Relaxed structures from a DFT study of Al on Mo's site in MoS2 (P63/mmc)

They can include metastable forms and reference structures, such as a clean host or a free molecule. Learned potentials proposed many of the starting structures, and made any amorphous part.

A periodic cell (AlMo17S36, net moment 1 μB), relaxed in HSE06:
54
Lattice="9.5196 0 0 4.7598 8.2442 0 0 0 12.4361" pbc="T T T"
S 7.954 6.423 1.537
S 1.61 0.884 1.586
S 4.767 0.911 1.556
S 7.938 0.913 1.593
S 3.158 3.656 1.582
S 6.349 3.666 1.576
S 9.506 3.7 1.588
S 4.761 6.423 1.579
S 11.094 6.426 1.554
Mo 3.223 1.808 3.104
Mo 6.298 1.828 3.104
Al 9.535 1.838 3.109
Mo 4.751 4.578 3.104
Mo 7.914 4.643 3.104
Mo 11.099 4.637 3.104
Mo 6.401 7.271 3.103
Mo 9.517 7.33 3.104
Mo 12.65 7.292 3.104
S 1.61 0.883 4.623
S 7.936 0.911 4.618
S 3.158 3.656 4.626
S 6.349 3.666 4.632
S 9.506 3.702 4.624
S 4.761 6.423 4.628
S 4.767 0.911 4.652
S 7.954 6.423 4.67
S 11.094 6.426 4.654
S 3.174 1.832 7.791
S 6.347 1.832 7.791
S 9.52 1.833 7.791
S 4.759 4.58 7.792
S 7.934 4.58 7.791
S 11.106 4.58 7.79
S 6.346 7.329 7.792
S 9.521 7.33 7.792
S 12.693 7.33 7.79
Mo 1.591 0.92 9.325
Mo 4.764 0.921 9.325
Mo 7.938 0.921 9.325
Mo 3.176 3.668 9.325
Mo 6.351 3.668 9.325
Mo 9.524 3.668 9.324
Mo 4.764 6.417 9.325
Mo 7.937 6.416 9.325
Mo 11.111 6.416 9.324
S 3.173 1.833 10.859
S 6.348 1.833 10.859
S 9.52 1.833 10.858
S 4.76 4.58 10.858
S 7.933 4.58 10.858
S 11.106 4.581 10.858
S 6.346 7.329 10.858
S 9.521 7.329 10.858
S 12.693 7.33 10.859

A periodic cell (AlMo17S36, charge -1, net moment 2 μB), relaxed in HSE06 with forces of up to 0.14 eV/Å left:
54
Lattice="9.5196 0 0 4.7598 8.2442 0 0 0 12.4361" pbc="T T T"
S 4.775 0.906 1.543
S 7.946 6.421 1.538
S 11.099 6.436 1.546
S 1.613 0.891 1.587
S 7.945 0.921 1.597
S 3.143 3.65 1.586
S 6.346 3.67 1.575
S 9.512 3.704 1.586
S 4.763 6.413 1.577
Mo 3.236 1.792 3.103
Mo 6.296 1.832 3.103
Al 9.539 1.849 3.108
Mo 4.746 4.572 3.103
Mo 7.895 4.641 3.103
Mo 11.098 4.655 3.103
Mo 6.385 7.264 3.103
Mo 9.52 7.332 3.103
Mo 12.666 7.287 3.104
S 1.615 0.889 4.62
S 7.943 0.918 4.612
S 3.143 3.65 4.619
S 6.346 3.67 4.63
S 9.511 3.704 4.622
S 4.763 6.412 4.63
S 4.775 0.905 4.663
S 7.947 6.42 4.668
S 11.099 6.434 4.66
S 3.173 1.832 7.789
S 6.348 1.832 7.789
S 9.52 1.833 7.79
S 4.759 4.58 7.791
S 7.934 4.58 7.79
S 11.106 4.58 7.789
S 6.346 7.329 7.791
S 9.521 7.33 7.791
S 12.694 7.331 7.789
Mo 1.59 0.92 9.325
Mo 4.764 0.921 9.326
Mo 7.938 0.92 9.326
Mo 3.176 3.667 9.326
Mo 6.35 3.667 9.326
Mo 9.523 3.668 9.326
Mo 4.763 6.416 9.326
Mo 7.936 6.415 9.326
Mo 11.111 6.415 9.325
S 3.173 1.832 10.863
S 6.349 1.832 10.862
S 9.521 1.833 10.862
S 4.759 4.58 10.861
S 7.933 4.58 10.861
S 11.107 4.58 10.862
S 6.346 7.33 10.861
S 9.522 7.329 10.86
S 12.693 7.33 10.862

A periodic cell (AlMo17S36, charge -2, net moment 1 μB), relaxed in HSE06 with forces of up to 0.17 eV/Å left:
54
Lattice="9.5196 0 0 4.7598 8.2442 0 0 0 12.4361" pbc="T T T"
S 4.755 0.913 1.548
S 7.959 6.42 1.545
S 1.598 0.898 1.599
S 7.919 0.909 1.606
S 3.176 3.669 1.575
S 6.353 3.669 1.577
S 9.509 3.679 1.597
S 4.766 6.431 1.586
S 11.093 6.41 1.551
Mo 3.223 1.839 3.104
Mo 6.279 1.832 3.104
Al 9.53 1.843 3.107
Mo 4.763 4.586 3.103
Mo 7.906 4.638 3.103
Mo 11.133 4.617 3.103
Mo 6.409 7.281 3.103
Mo 9.517 7.327 3.103
Mo 12.641 7.278 3.104
S 1.599 0.897 4.609
S 7.919 0.907 4.603
S 3.177 3.67 4.632
S 6.353 3.669 4.63
S 9.509 3.679 4.611
S 4.766 6.43 4.621
S 4.756 0.911 4.659
S 7.959 6.42 4.662
S 11.093 6.409 4.656
S 3.173 1.833 7.788
S 6.348 1.832 7.788
S 9.52 1.833 7.788
S 4.76 4.581 7.79
S 7.934 4.58 7.789
S 11.106 4.58 7.788
S 6.346 7.329 7.789
S 9.521 7.331 7.79
S 12.694 7.331 7.788
Mo 1.59 0.92 9.325
Mo 4.764 0.921 9.326
Mo 7.938 0.92 9.325
Mo 3.176 3.667 9.325
Mo 6.351 3.667 9.325
Mo 9.523 3.668 9.326
Mo 4.763 6.417 9.325
Mo 7.936 6.415 9.325
Mo 11.111 6.415 9.325
S 3.172 1.832 10.863
S 6.349 1.832 10.863
S 9.521 1.832 10.863
S 4.761 4.58 10.861
S 7.934 4.58 10.862
S 11.107 4.58 10.862
S 6.347 7.33 10.862
S 9.522 7.329 10.861
S 12.694 7.33 10.863

A periodic cell (AlMo17S36, charge -3), relaxed in HSE06:
54
Lattice="9.5196 0 0 4.7598 8.2442 0 0 0 12.4361" pbc="T T T"
S 4.765 0.907 1.529
S 11.101 6.423 1.535
S 1.583 0.908 1.592
S 7.936 0.917 1.594
S 3.161 3.657 1.573
S 6.346 3.669 1.569
S 9.513 3.672 1.586
S 4.764 6.406 1.572
S 7.942 6.42 1.558
Mo 3.229 1.813 3.096
Mo 6.279 1.83 3.094
Al 9.523 1.834 3.099
Mo 4.752 4.572 3.095
Mo 7.912 4.618 3.093
Mo 11.116 4.633 3.094
Mo 6.367 7.285 3.097
Mo 9.524 7.331 3.095
Mo 12.663 7.269 3.096
S 1.589 0.905 4.604
S 7.935 0.913 4.599
S 3.161 3.659 4.617
S 6.347 3.67 4.617
S 9.513 3.668 4.601
S 4.764 6.404 4.621
S 7.944 6.417 4.632
S 4.766 0.906 4.662
S 11.101 6.421 4.655
S 3.174 1.831 7.772
S 6.349 1.831 7.772
S 9.521 1.834 7.771
S 4.76 4.58 7.773
S 7.935 4.579 7.773
S 11.106 4.58 7.773
S 6.346 7.328 7.773
S 9.521 7.33 7.774
S 12.695 7.331 7.771
Mo 1.59 0.919 9.31
Mo 4.764 0.92 9.312
Mo 7.938 0.919 9.311
Mo 3.176 3.666 9.312
Mo 6.351 3.666 9.312
Mo 9.524 3.667 9.313
Mo 4.763 6.416 9.312
Mo 7.936 6.415 9.312
Mo 11.112 6.415 9.311
S 7.933 4.579 10.85
S 9.522 7.328 10.849
S 3.173 1.831 10.851
S 6.351 1.831 10.851
S 9.522 1.831 10.851
S 4.761 4.579 10.85
S 11.107 4.58 10.851
S 6.347 7.33 10.85
S 12.694 7.331 10.851

A periodic cell (AlMo17S36, charge -1), relaxed in HSE06 with forces of up to 0.10 eV/Å left:
54
Lattice="9.5196 0 0 4.7598 8.2442 0 0 0 12.4361" pbc="T T T"
S 7.962 6.425 1.537
S 1.608 0.881 1.599
S 4.748 0.915 1.56
S 7.908 0.898 1.602
S 3.183 3.673 1.569
S 6.362 3.662 1.575
S 9.503 3.701 1.602
S 4.763 6.438 1.579
S 11.09 6.406 1.552
Mo 3.21 1.847 3.102
Mo 6.28 1.828 3.103
Al 9.522 1.839 3.111
Mo 4.771 4.591 3.102
Mo 11.134 4.612 3.103
Mo 7.913 4.656 3.103
Mo 6.411 7.27 3.101
Mo 9.517 7.326 3.103
Mo 12.642 7.269 3.103
S 1.608 0.879 4.606
S 4.747 0.914 4.646
S 7.906 0.895 4.609
S 3.184 3.672 4.636
S 6.362 3.662 4.63
S 9.504 3.702 4.607
S 4.765 6.437 4.626
S 7.961 6.425 4.668
S 11.091 6.405 4.654
S 3.173 1.833 7.79
S 6.348 1.832 7.79
S 9.52 1.833 7.79
S 4.76 4.581 7.792
S 7.934 4.58 7.791
S 11.107 4.58 7.79
S 6.347 7.329 7.792
S 9.522 7.331 7.792
S 12.693 7.33 7.79
Mo 1.591 0.92 9.326
Mo 4.764 0.921 9.326
Mo 7.937 0.92 9.326
Mo 3.176 3.667 9.326
Mo 6.351 3.667 9.326
Mo 9.524 3.667 9.326
Mo 4.764 6.417 9.326
Mo 7.937 6.416 9.326
Mo 11.111 6.415 9.326
S 3.173 1.833 10.862
S 6.348 1.832 10.862
S 9.52 1.832 10.861
S 4.761 4.58 10.861
S 7.934 4.58 10.86
S 11.107 4.58 10.861
S 6.347 7.33 10.861
S 9.523 7.33 10.86
S 12.693 7.33 10.862

A periodic cell (AlMo17S36, net moment 3 μB), relaxed in HSE06:
54
Lattice="9.5196 0 0 4.7598 8.2442 0 0 0 12.4361" pbc="T T T"
S 4.768 0.906 1.549
S 7.947 6.424 1.55
S 11.099 6.429 1.549
S 1.602 0.897 1.583
S 7.938 0.918 1.591
S 3.155 3.656 1.583
S 6.352 3.663 1.582
S 9.512 3.695 1.583
S 4.761 6.417 1.581
Mo 3.225 1.801 3.103
Mo 6.294 1.812 3.104
Al 9.531 1.844 3.108
Mo 4.751 4.573 3.104
Mo 7.923 4.64 3.104
Mo 11.105 4.642 3.104
Mo 6.391 7.29 3.103
Mo 9.523 7.332 3.104
Mo 12.65 7.292 3.103
S 1.603 0.896 4.625
S 7.936 0.917 4.619
S 3.155 3.656 4.624
S 6.353 3.663 4.626
S 9.512 3.697 4.628
S 4.761 6.416 4.626
S 4.767 0.905 4.659
S 7.947 6.423 4.658
S 11.1 6.428 4.658
S 3.174 1.832 7.791
S 6.347 1.832 7.791
S 9.521 1.833 7.791
S 4.76 4.58 7.791
S 7.934 4.58 7.791
S 11.106 4.58 7.79
S 6.346 7.329 7.791
S 9.52 7.33 7.792
S 12.694 7.33 7.79
Mo 1.591 0.92 9.325
Mo 4.764 0.921 9.326
Mo 7.938 0.92 9.325
Mo 3.177 3.667 9.325
Mo 6.351 3.668 9.325
Mo 9.524 3.668 9.325
Mo 4.764 6.416 9.325
Mo 7.936 6.416 9.325
Mo 11.111 6.416 9.324
S 3.173 1.832 10.86
S 6.348 1.833 10.86
S 9.52 1.833 10.859
S 4.76 4.58 10.859
S 7.933 4.58 10.859
S 11.107 4.581 10.859
S 6.347 7.329 10.859
S 9.521 7.328 10.858
S 12.693 7.33 10.859

A periodic cell (AlMo17S36, charge +1, net moment 2 μB), relaxed in DD-RSH-CAM:
54
Lattice="9.5196 0 0 4.7598 8.2442 0 0 0 12.4361" pbc="T T T"
S 7.945 6.42 1.549
S 1.606 0.889 1.58
S 4.768 0.911 1.56
S 7.945 0.918 1.588
S 3.156 3.653 1.578
S 6.354 3.661 1.577
S 9.509 3.696 1.583
S 4.76 6.417 1.576
S 11.104 6.423 1.556
Mo 3.211 1.805 3.103
Mo 6.304 1.82 3.104
Al 9.529 1.843 3.11
Mo 4.752 4.574 3.103
Mo 7.922 4.639 3.104
Mo 11.099 4.632 3.102
Mo 6.387 7.286 3.101
Mo 9.524 7.333 3.103
Mo 12.661 7.294 3.103
S 1.6 0.893 4.624
S 4.764 0.913 4.647
S 7.94 0.92 4.622
S 3.153 3.658 4.628
S 6.353 3.663 4.63
S 9.508 3.707 4.63
S 4.759 6.418 4.63
S 11.102 6.426 4.65
S 7.943 6.424 4.656
S 3.175 1.83 7.794
S 6.347 1.829 7.793
S 9.522 1.831 7.793
S 4.76 4.58 7.795
S 7.934 4.58 7.793
S 11.107 4.579 7.791
S 6.348 7.328 7.795
S 9.521 7.33 7.794
S 12.694 7.328 7.793
Mo 1.591 0.92 9.328
Mo 4.764 0.92 9.328
Mo 7.938 0.92 9.325
Mo 3.176 3.667 9.326
Mo 6.351 3.667 9.325
Mo 9.524 3.668 9.323
Mo 4.764 6.417 9.327
Mo 7.937 6.416 9.325
Mo 11.11 6.416 9.324
S 3.173 1.833 10.86
S 6.347 1.833 10.858
S 9.52 1.835 10.857
S 4.76 4.58 10.856
S 7.934 4.582 10.856
S 11.105 4.583 10.857
S 6.347 7.33 10.858
S 9.521 7.329 10.857
S 12.691 7.33 10.857

A periodic cell (AlMo17S36, net moment 1 μB), relaxed in DD-RSH-CAM:
54
Lattice="9.5196 0 0 4.7598 8.2442 0 0 0 12.4361" pbc="T T T"
S 7.955 6.423 1.538
S 1.61 0.883 1.584
S 4.768 0.912 1.557
S 7.939 0.913 1.591
S 3.158 3.656 1.582
S 6.348 3.667 1.576
S 9.505 3.7 1.586
S 4.761 6.424 1.579
S 11.095 6.426 1.555
Mo 3.221 1.809 3.104
Mo 6.3 1.83 3.104
Al 9.536 1.837 3.109
Mo 4.75 4.578 3.104
Mo 7.914 4.641 3.104
Mo 11.098 4.635 3.104
Mo 6.401 7.271 3.103
Mo 9.517 7.331 3.104
Mo 12.652 7.293 3.104
S 1.61 0.882 4.624
S 7.937 0.912 4.62
S 3.158 3.656 4.626
S 6.348 3.667 4.632
S 9.505 3.702 4.625
S 4.762 6.423 4.628
S 4.768 0.912 4.651
S 7.954 6.423 4.67
S 11.095 6.426 4.652
S 3.174 1.832 7.791
S 6.347 1.832 7.791
S 9.52 1.832 7.791
S 4.759 4.58 7.792
S 7.934 4.58 7.791
S 11.106 4.58 7.791
S 6.346 7.329 7.792
S 9.521 7.33 7.793
S 12.693 7.329 7.791
Mo 1.591 0.92 9.325
Mo 4.764 0.921 9.325
Mo 7.938 0.921 9.325
Mo 3.176 3.668 9.325
Mo 6.351 3.668 9.325
Mo 9.524 3.668 9.324
Mo 4.764 6.417 9.325
Mo 7.937 6.416 9.325
Mo 11.112 6.416 9.324
S 3.173 1.832 10.859
S 6.348 1.833 10.858
S 9.52 1.833 10.858
S 4.759 4.58 10.857
S 7.933 4.58 10.857
S 11.106 4.581 10.858
S 6.346 7.329 10.858
S 9.521 7.329 10.857
S 12.692 7.33 10.858

A periodic cell (AlMo17S36, charge -1, net moment 2 μB), relaxed in DD-RSH-CAM with forces of up to 0.14 eV/Å left:
54
Lattice="9.5196 0 0 4.7598 8.2442 0 0 0 12.4361" pbc="T T T"
S 4.775 0.906 1.544
S 7.947 6.422 1.539
S 11.099 6.436 1.547
S 1.613 0.891 1.588
S 7.945 0.921 1.598
S 3.143 3.65 1.587
S 6.346 3.67 1.576
S 9.512 3.704 1.587
S 4.763 6.413 1.577
Mo 3.235 1.791 3.103
Mo 6.296 1.832 3.103
Al 9.539 1.849 3.108
Mo 4.746 4.572 3.103
Mo 7.895 4.641 3.103
Mo 11.098 4.655 3.103
Mo 6.385 7.263 3.103
Mo 9.519 7.332 3.103
Mo 12.666 7.287 3.104
S 1.615 0.889 4.619
S 7.943 0.918 4.612
S 3.143 3.65 4.619
S 6.346 3.67 4.63
S 9.511 3.704 4.622
S 4.763 6.412 4.63
S 4.775 0.905 4.663
S 7.947 6.421 4.667
S 11.099 6.434 4.659
S 3.173 1.832 7.79
S 6.348 1.832 7.79
S 9.52 1.833 7.79
S 4.759 4.58 7.791
S 7.934 4.58 7.79
S 11.106 4.58 7.789
S 6.346 7.329 7.791
S 9.521 7.33 7.792
S 12.694 7.33 7.789
Mo 1.59 0.92 9.325
Mo 4.764 0.921 9.326
Mo 7.938 0.92 9.326
Mo 3.176 3.667 9.326
Mo 6.35 3.667 9.326
Mo 9.523 3.668 9.326
Mo 4.763 6.416 9.326
Mo 7.936 6.416 9.326
Mo 11.111 6.416 9.325
S 3.172 1.831 10.862
S 6.349 1.832 10.862
S 9.521 1.832 10.861
S 4.759 4.58 10.86
S 7.933 4.579 10.86
S 11.106 4.58 10.861
S 6.346 7.33 10.861
S 9.522 7.328 10.86
S 12.693 7.33 10.862

A periodic cell (AlMo17S36, charge -2, net moment 1 μB), relaxed in DD-RSH-CAM with forces of up to 0.14 eV/Å left:
54
Lattice="9.5196 0 0 4.7598 8.2442 0 0 0 12.4361" pbc="T T T"
S 4.756 0.913 1.549
S 7.958 6.422 1.546
S 1.597 0.898 1.597
S 7.92 0.909 1.605
S 3.175 3.669 1.576
S 6.355 3.668 1.578
S 9.509 3.681 1.596
S 4.766 6.43 1.586
S 11.093 6.411 1.551
Mo 3.222 1.837 3.103
Mo 6.28 1.83 3.104
Al 9.53 1.844 3.107
Mo 4.762 4.586 3.103
Mo 7.909 4.64 3.103
Mo 11.13 4.618 3.103
Mo 6.406 7.281 3.103
Mo 9.517 7.327 3.103
Mo 12.643 7.278 3.104
S 1.599 0.896 4.611
S 7.92 0.907 4.604
S 3.176 3.669 4.631
S 6.355 3.668 4.628
S 9.509 3.68 4.612
S 4.766 6.429 4.622
S 4.756 0.912 4.658
S 7.958 6.421 4.66
S 11.094 6.41 4.656
S 3.173 1.833 7.788
S 6.348 1.832 7.788
S 9.52 1.833 7.788
S 4.76 4.581 7.79
S 7.934 4.58 7.789
S 11.106 4.58 7.788
S 6.346 7.329 7.789
S 9.521 7.331 7.79
S 12.693 7.331 7.788
Mo 1.59 0.92 9.325
Mo 4.764 0.921 9.326
Mo 7.938 0.92 9.325
Mo 3.176 3.667 9.325
Mo 6.351 3.667 9.325
Mo 9.523 3.668 9.326
Mo 4.763 6.417 9.325
Mo 7.936 6.416 9.325
Mo 11.111 6.415 9.325
S 3.172 1.832 10.863
S 6.349 1.831 10.863
S 9.521 1.832 10.863
S 4.76 4.58 10.861
S 7.933 4.579 10.861
S 11.107 4.58 10.862
S 6.347 7.33 10.862
S 9.522 7.329 10.861
S 12.693 7.33 10.863

A periodic cell (AlMo17S36, charge -3), relaxed in DD-RSH-CAM with forces of up to 0.13 eV/Å left:
54
Lattice="9.5196 0 0 4.7598 8.2442 0 0 0 12.4361" pbc="T T T"
S 4.765 0.905 1.524
S 11.1 6.425 1.531
S 1.586 0.905 1.591
S 7.933 0.915 1.594
S 3.159 3.656 1.574
S 6.348 3.667 1.57
S 9.512 3.678 1.586
S 4.765 6.41 1.575
S 7.944 6.421 1.554
Mo 3.233 1.806 3.096
Mo 6.275 1.823 3.094
Al 9.523 1.835 3.103
Mo 4.753 4.573 3.094
Mo 7.916 4.626 3.093
Mo 11.112 4.639 3.094
Mo 6.377 7.285 3.098
Mo 9.523 7.331 3.095
Mo 12.655 7.269 3.097
S 1.594 0.9 4.606
S 7.933 0.911 4.603
S 3.16 3.658 4.614
S 6.349 3.669 4.614
S 9.511 3.674 4.604
S 4.763 6.406 4.619
S 7.945 6.419 4.636
S 4.766 0.905 4.666
S 11.099 6.423 4.66
S 3.175 1.831 7.771
S 6.349 1.829 7.769
S 9.521 1.834 7.771
S 4.761 4.581 7.77
S 7.934 4.579 7.772
S 11.106 4.58 7.771
S 6.345 7.327 7.772
S 9.522 7.33 7.772
S 12.694 7.332 7.768
Mo 1.592 0.918 9.309
Mo 4.765 0.92 9.312
Mo 7.938 0.919 9.311
Mo 3.178 3.667 9.311
Mo 6.349 3.663 9.311
Mo 9.523 3.669 9.313
Mo 4.761 6.416 9.312
Mo 7.936 6.415 9.311
Mo 11.112 6.416 9.311
S 7.931 4.579 10.85
S 3.173 1.83 10.852
S 6.351 1.829 10.854
S 9.522 1.831 10.85
S 4.762 4.58 10.853
S 11.107 4.581 10.851
S 6.346 7.33 10.851
S 9.522 7.329 10.851
S 12.693 7.332 10.852

A periodic cell (AlMo17S36, charge -1), relaxed in DD-RSH-CAM with forces of up to 0.14 eV/Å left:
54
Lattice="9.5196 0 0 4.7598 8.2442 0 0 0 12.4361" pbc="T T T"
S 7.96 6.423 1.541
S 1.608 0.88 1.591
S 4.751 0.915 1.563
S 7.914 0.901 1.595
S 3.177 3.67 1.571
S 6.361 3.665 1.573
S 9.503 3.7 1.593
S 4.764 6.436 1.576
S 11.092 6.409 1.553
Mo 3.205 1.84 3.1
Mo 6.288 1.832 3.102
Al 9.52 1.84 3.112
Mo 4.768 4.59 3.101
Mo 7.919 4.647 3.101
Mo 11.125 4.613 3.102
Mo 6.405 7.278 3.099
Mo 9.518 7.325 3.102
Mo 12.649 7.273 3.102
S 1.608 0.878 4.611
S 4.751 0.915 4.641
S 7.911 0.898 4.614
S 3.179 3.671 4.63
S 6.36 3.665 4.629
S 9.502 3.701 4.612
S 4.766 6.435 4.625
S 7.957 6.423 4.66
S 11.093 6.408 4.651
S 3.173 1.832 7.791
S 6.348 1.831 7.79
S 9.52 1.833 7.792
S 4.76 4.581 7.794
S 7.934 4.58 7.792
S 11.107 4.58 7.791
S 6.347 7.329 7.793
S 9.522 7.331 7.792
S 12.693 7.33 7.791
Mo 1.591 0.92 9.327
Mo 4.764 0.921 9.327
Mo 7.937 0.92 9.327
Mo 3.176 3.667 9.327
Mo 6.351 3.667 9.328
Mo 9.524 3.668 9.327
Mo 4.764 6.417 9.327
Mo 7.937 6.416 9.327
Mo 11.112 6.416 9.327
S 3.173 1.832 10.864
S 6.348 1.831 10.864
S 9.521 1.833 10.863
S 4.76 4.58 10.861
S 7.934 4.58 10.862
S 11.107 4.58 10.863
S 6.347 7.33 10.863
S 9.523 7.33 10.862
S 12.693 7.331 10.864

A periodic cell (AlMo17S36, net moment 3 μB), relaxed in DD-RSH-CAM with forces of up to 0.17 eV/Å left:
54
Lattice="9.5196 0 0 4.7598 8.2442 0 0 0 12.4361" pbc="T T T"
S 1.603 0.893 1.581
S 4.769 0.91 1.55
S 7.939 0.917 1.588
S 3.157 3.656 1.581
S 6.351 3.666 1.579
S 9.509 3.697 1.58
S 4.763 6.414 1.576
S 7.947 6.423 1.552
S 11.101 6.427 1.55
Mo 3.221 1.806 3.103
Mo 6.298 1.821 3.106
Al 9.532 1.845 3.109
Mo 4.751 4.574 3.103
Mo 7.916 4.635 3.104
Mo 11.106 4.636 3.103
Mo 6.381 7.285 3.102
Mo 9.525 7.334 3.103
Mo 12.661 7.29 3.1
S 1.603 0.892 4.626
S 7.936 0.916 4.621
S 3.155 3.658 4.624
S 6.352 3.667 4.629
S 9.509 3.7 4.63
S 4.762 6.414 4.629
S 4.767 0.909 4.657
S 7.947 6.424 4.653
S 11.102 6.428 4.655
S 3.175 1.831 7.793
S 6.347 1.83 7.792
S 9.521 1.832 7.792
S 4.76 4.58 7.793
S 7.934 4.58 7.792
S 11.106 4.579 7.791
S 6.346 7.328 7.793
S 9.52 7.329 7.794
S 12.694 7.329 7.791
Mo 1.591 0.92 9.326
Mo 4.764 0.921 9.327
Mo 7.938 0.92 9.325
Mo 3.177 3.668 9.326
Mo 6.351 3.668 9.325
Mo 9.524 3.669 9.325
Mo 4.764 6.417 9.327
Mo 7.936 6.416 9.326
Mo 11.111 6.416 9.324
S 3.172 1.832 10.861
S 6.348 1.833 10.86
S 9.52 1.833 10.859
S 4.76 4.58 10.858
S 7.933 4.58 10.859
S 11.106 4.582 10.859
S 6.347 7.33 10.86
S 9.52 7.328 10.858
S 12.692 7.33 10.859
